First-principles data

Q: What does DFT (r2SCAN) give for LaH3 in Fm-3m (remark: has imaginary modes; may be too low, without LO-TO splitting)?
A: The frequency of the highest phonon mode is 1157 cm⁻¹.

Task: estimate the DFT (r2SCAN) result for Cu<sub>3</sub>Si in Pmmn.
Answer: frequency of the highest phonon mode 323 cm⁻¹, mean phonon frequency 185 cm⁻¹, first-moment Debye temperature 355 K, width of the largest phonon bandgap 18 cm⁻¹, vibrational energy at 0 K 34.4 meV per atom and specific heat at constant volume at 298 K 0.424 J g⁻¹ K⁻¹

Task: estimate the r²SCAN+rVV10 result for SnTeSe<sub>4</sub> in C2/m.
Answer: frequency of the highest phonon mode 248 cm⁻¹, highest LO phonon frequency at Γ 248 cm⁻¹, mean phonon frequency 124 cm⁻¹, first-moment Debye temperature 239 K, width of the largest phonon bandgap 0 cm⁻¹ and vibrational energy at 0 K 23.1 meV per atom

Task: estimate the r²SCAN+U result for ZrTiF6 in R-3m.
Answer: frequency of the highest phonon mode 631 cm⁻¹, highest LO phonon frequency at Γ 631 cm⁻¹, mean phonon frequency 260 cm⁻¹, first-moment Debye temperature 498 K, width of the largest phonon bandgap 96 cm⁻¹ and vibrational energy at 0 K 48.3 meV per atom

Q: What does DFT (r2SCAN) give for Na6Mg2(CO3)4(SO4) in Fd-3?
A: The frequency of the highest phonon mode is 1564 cm⁻¹, the mean phonon frequency is 506 cm⁻¹, the first-moment Debye temperature is 970 K, the width of the largest phonon bandgap is 295 cm⁻¹, the vibrational energy at 0 K is 94.1 meV per atom and the specific heat at constant volume at 298 K is 0.918 J g⁻¹ K⁻¹.

Q: What does r²SCAN+U give for CuCoV4O12 in P1?
A: The frequency of the highest phonon mode is 1016 cm⁻¹, the highest LO phonon frequency at Γ is 1013 cm⁻¹, the mean phonon frequency is 394 cm⁻¹, the first-moment Debye temperature is 756 K, the width of the largest phonon bandgap is 66 cm⁻¹ and the vibrational energy at 0 K is 73.3 meV per atom.

Task: estimate the DFT (r2SCAN) result for TaPt<sub>3</sub> in Pmmn.
Answer: frequency of the highest phonon mode 183 cm⁻¹, mean phonon frequency 122 cm⁻¹, first-moment Debye temperature 235 K, width of the largest phonon bandgap 0 cm⁻¹, vibrational energy at 0 K 22.7 meV per atom and specific heat at constant volume at 298 K 0.126 J g⁻¹ K⁻¹

Q: What does DFT (r2SCAN) give for RbPO<sub>2</sub>F<sub>2</sub> in Pnma?
A: The frequency of the highest phonon mode is 1366 cm⁻¹, the highest LO phonon frequency at Γ is 1366 cm⁻¹, the mean phonon frequency is 388 cm⁻¹, the first-moment Debye temperature is 744 K, the width of the largest phonon bandgap is 283 cm⁻¹ and the vibrational energy at 0 K is 72.2 meV per atom.

Task: estimate the r²SCAN+rVV10 result for Ba<sub>2</sub>CaSe<sub>3</sub> in P-3m1.
Answer: frequency of the highest phonon mode 233 cm⁻¹, highest LO phonon frequency at Γ 233 cm⁻¹, mean phonon frequency 114 cm⁻¹, first-moment Debye temperature 219 K, width of the largest phonon bandgap 0 cm⁻¹ and vibrational energy at 0 K 21.2 meV per atom

Task: estimate the DFT (r2SCAN) result for NiPd3Si4 in P21/m.
Answer: frequency of the highest phonon mode 412 cm⁻¹, mean phonon frequency 219 cm⁻¹, first-moment Debye temperature 420 K, width of the largest phonon bandgap 0 cm⁻¹, vibrational energy at 0 K 40.7 meV per atom and specific heat at constant volume at 298 K 0.366 J g⁻¹ K⁻¹

Q: What does DFT (r2SCAN) give for Ba<sub>2</sub>As<sub>6</sub>O<sub>11</sub> in P1?
A: The frequency of the highest phonon mode is 852 cm⁻¹, the highest LO phonon frequency at Γ is 852 cm⁻¹, the mean phonon frequency is 319 cm⁻¹, the first-moment Debye temperature is 612 K, the width of the largest phonon bandgap is 60 cm⁻¹ and the vibrational energy at 0 K is 59.3 meV per atom.

Measurements on PtSbS (P213) find a Debye temperature of 256 K (ullmannite-type cubic, ceramic, calorimetric, heat capacity).
Task: estimate the DFT (r2SCAN) result for PtSbS in P2<sub>1</sub>3.
Answer: frequency of the highest phonon mode 287 cm⁻¹, mean phonon frequency 158 cm⁻¹, first-moment Debye temperature 304 K, width of the largest phonon bandgap 25 cm⁻¹, vibrational energy at 0 K 29.4 meV per atom and specific heat at constant volume at 298 K 0.203 J g⁻¹ K⁻¹

Q: What does r²SCAN+rVV10 give for BaTe<sub>2</sub>F<sub>10</sub> in C2/c?
A: The frequency of the highest phonon mode is 628 cm⁻¹, the highest LO phonon frequency at Γ is 628 cm⁻¹, the mean phonon frequency is 257 cm⁻¹, the first-moment Debye temperature is 493 K, the width of the largest phonon bandgap is 36 cm⁻¹ and the vibrational energy at 0 K is 47.8 meV per atom.

Q: What does DFT (r2SCAN) give for Li<sub>4</sub>NpO<sub>5</sub> in I4/m?
A: The frequency of the highest phonon mode is 753 cm⁻¹, the mean phonon frequency is 341 cm⁻¹, the first-moment Debye temperature is 654 K, the width of the largest phonon bandgap is 8 cm⁻¹, the vibrational energy at 0 K is 63.4 meV per atom and the specific heat at constant volume at 298 K is 0.570 J g⁻¹ K⁻¹.

Q: What does r²SCAN+U+rVV10 give for Cs<sub>2</sub>NaMoBr<sub>6</sub> in Fm-3m?
A: The frequency of the highest phonon mode is 245 cm⁻¹, the highest LO phonon frequency at Γ is 245 cm⁻¹, the mean phonon frequency is 100 cm⁻¹, the first-moment Debye temperature is 191 K, the width of the largest phonon bandgap is 22 cm⁻¹ and the vibrational energy at 0 K is 18.5 meV per atom.

Task: estimate the r²SCAN+rVV10 result for SrCaZnSbAs in Cmc21.
Answer: frequency of the highest phonon mode 236 cm⁻¹, highest LO phonon frequency at Γ 236 cm⁻¹, mean phonon frequency 133 cm⁻¹, first-moment Debye temperature 255 K, width of the largest phonon bandgap 0 cm⁻¹ and vibrational energy at 0 K 24.7 meV per atom

Task: estimate the DFT (r2SCAN) result for BaCl<sub>2</sub>·2H<sub>2</sub>O in P2<sub>1</sub>/c.
Answer: frequency of the highest phonon mode 3654 cm⁻¹, highest LO phonon frequency at Γ 3654 cm⁻¹, mean phonon frequency 856 cm⁻¹, first-moment Debye temperature 1641 K, width of the largest phonon bandgap 1747 cm⁻¹ and vibrational energy at 0 K 159.1 meV per atom

Task: estimate the DFT (r2SCAN) result for Y<sub>3</sub>ScO<sub>6</sub> in Cmc2<sub>1</sub>.
Answer: frequency of the highest phonon mode 700 cm⁻¹, highest LO phonon frequency at Γ 693 cm⁻¹, mean phonon frequency 330 cm⁻¹, first-moment Debye temperature 633 K, width of the largest phonon bandgap 0 cm⁻¹ and vibrational energy at 0 K 61.4 meV per atom

Task: estimate the DFT (r2SCAN) result for Al2TeO6 in P42/mnm.
Answer: frequency of the highest phonon mode 861 cm⁻¹, highest LO phonon frequency at Γ 861 cm⁻¹, mean phonon frequency 476 cm⁻¹, first-moment Debye temperature 913 K, width of the largest phonon bandgap 0 cm⁻¹ and vibrational energy at 0 K 88.6 meV per atom

When Ta2AlC (P63/mmc) is measured, the Debye temperature is 326 K (211 MAX phase, calorimetric).
Task: estimate the DFT (r2SCAN) result for Ta<sub>2</sub>AlC MAX phase.
Answer: frequency of the highest phonon mode 689 cm⁻¹, mean phonon frequency 306 cm⁻¹, first-moment Debye temperature 588 K, width of the largest phonon bandgap 263 cm⁻¹, vibrational energy at 0 K 57.0 meV per atom and specific heat at constant volume at 298 K 0.201 J g⁻¹ K⁻¹

Q: What does DFT (r2SCAN) give for PtGaTaO<sub>6</sub> in P4<sub>2</sub>nm?
A: The frequency of the highest phonon mode is 834 cm⁻¹, the mean phonon frequency is 392 cm⁻¹, the first-moment Debye temperature is 753 K, the width of the largest phonon bandgap is 35 cm⁻¹, the vibrational energy at 0 K is 73.0 meV per atom and the specific heat at constant volume at 298 K is 0.303 J g⁻¹ K⁻¹.

Q: What does DFT (r2SCAN) give for PtSnSe in Pca2<sub>1</sub>?
A: The frequency of the highest phonon mode is 220 cm⁻¹, the highest LO phonon frequency at Γ is 218 cm⁻¹, the mean phonon frequency is 150 cm⁻¹, the first-moment Debye temperature is 288 K, the width of the largest phonon bandgap is 6 cm⁻¹ and the vibrational energy at 0 K is 27.9 meV per atom.

Q: What does DFT (r2SCAN) give for YHfSbO<sub>6</sub> in P-31c?
A: The frequency of the highest phonon mode is 700 cm⁻¹, the highest LO phonon frequency at Γ is 700 cm⁻¹, the mean phonon frequency is 363 cm⁻¹, the first-moment Debye temperature is 696 K, the width of the largest phonon bandgap is 38 cm⁻¹ and the vibrational energy at 0 K is 67.4 meV per atom.

Task: estimate the r²SCAN+rVV10 result for C<sub>6</sub>H<sub>4</sub>Cl<sub>2</sub>CuN<sub>2</sub>S in P2<sub>1</sub>/m.
Answer: frequency of the highest phonon mode 3233 cm⁻¹, mean phonon frequency 876 cm⁻¹, first-moment Debye temperature 1680 K, width of the largest phonon bandgap 1545 cm⁻¹, vibrational energy at 0 K 162.9 meV per atom and specific heat at constant volume at 298 K 0.720 J g⁻¹ K⁻¹